Computed values

MACE-MPA-0 (machine-learned potential) gives scandium indium oxide (ScInO₃) [R32] (remark: without LO-TO splitting) a top optical phonon of 590 cm-1. PBE+D3(BJ) gives AlPS₂Te₂ [C2] (+3% biaxial strain in the (001) plane) a lattice constant a of 8.624 Å, a lattice constant c of 5.987 Å, a density of 3.603 g/cm³, a mean distance to the nearest neighbour of 2.247 Å, a shortest distance from Te to its first shell of neighbours of 2.469 Å and a longest distance from Te to its first shell of neighbours of 2.611 Å. PBE+U predicts that LiAg3V4O12 [Cm] has a volume of 12.7 Å³/atom. GGA-PBEsol gives Pt₂Al₃ intermetallic [P3̄m1] (-0.8% biaxial strain in the (0001) plane) a volume of 15.7 Å³/atom. PET-MAD-S 1.6 (machine-learned potential) predicts that GeSi₂ [C2/m] (-3% biaxial strain in the (001) plane) has a lowest optical phonon at the zone centre (negative if imaginary) of 107.5 cm⁻¹. GGA-PBEsol gives rubidium thallium scandium chloride (Rb₂TlScCl₆) [Fm3̄m] an energy of formation of -1.89 eV/atom. revPBE gives NiCuAl₃ intermetallic [P3m1] a density of states within about 0.2 eV of the Fermi level of 0.199 states/eV per atom. In the lab, K2CaC2O6 (R-3m) shows a volume of 13.76 Å³/atom (diffraction). DFT-LDA gives K₂CaC₂O₆ [R3̄m] a volume of 12.9 Å³/atom. SevenNet-0 (machine-learned potential) gives cadmium tin sulfide (CdSnS₃) [R32] an energy of formation of -0.38 eV/atom. When unstrained TiO2 (P42/mnm) is measured, the volume is 10.41 Å³/atom (diffraction). Buckingham (force field) predicts that rutile TiO2 [P42/mnm] (-2.4% uniaxial strain along [001]) has a volume of 10.0 Å³/atom. DFT-LDA predicts that Mn₂SeTe [P6̄m2] (+1% biaxial strain in the (11-20) plane, other dimensions held) has a net moment of 0.00 μB/atom. r2SCAN+rVV10 gives ZnGeN2 [P-6m2] (remark: doubtful) a density of states within about 0.2 eV of the Fermi level of 0.314 states/eV per atom. SevenNet-0 (machine-learned potential) predicts that Cd₄S₂TeSe [Pm] (Pm order with 46% unlike pairs) has a volume of 29.4 Å³/atom. GGA-PBE predicts that a 2D slab of MoSTe (-2% uniaxial strain along a shortest lattice vector) (remark: doubtful) has an electron affinity of 4.85 eV. GGA-PBEsol predicts that NaPbSi [P63/mmc] (on the lattice of InPbSi) has a theoretical band gap of 0.00 eV. r2SCAN meta-GGA predicts that hafnium platinum silicide (HfPtSi) [F4̄3m] has a theoretical band gap of 1.45 eV.